PBEsol run on Hf3Ir2PdZnIn2 (Amm2) finished: volume = 17.6 Å³/atom
PBEsol run on PbSbSe2I (#12) finished: formation energy = -0.45 eV/atom
HSE06 run on Cu2MgSiTe4 (#121) finished: theoretical smallest direct gap = 1.656 eV
r2SCAN+rVV10 run on C8H32B6CrO2 (P21/c), at 6 GPa (remark: not the ground state) finished: lattice constant a = 8.395 Å, lattice constant b = 7.766 Å, lattice constant c = 11.66 Å, mean distance to the nearest neighbour = 1.172 Å, longest distance from Cr to its first shell of neighbours = 1.942 Å, change in volume = -19.08 %; vs observed: C8H32B6CrO2 (P21/c): a = 9.224, b = 8.725 Å (single crystal, 193 K, single-crystal X-ray diffraction, on the paper's own axes)
AM05 run on Sc2MnAlO6 (R3) finished: theoretical band gap = 0.00 eV
r2SCAN+SOC run on Zr2PbC (P63/mmc) finished: volume = 18.6 Å³/atom
HSE06 run on barium iron tantalate (#123), -1.6% biaxial strain parallel to (001) (remark: not the ground state) finished: largest spin moment on one atom = 4.233 μB
PBEsol run on TaRh2B4 (Immm) finished: theoretical band gap = 0.00 eV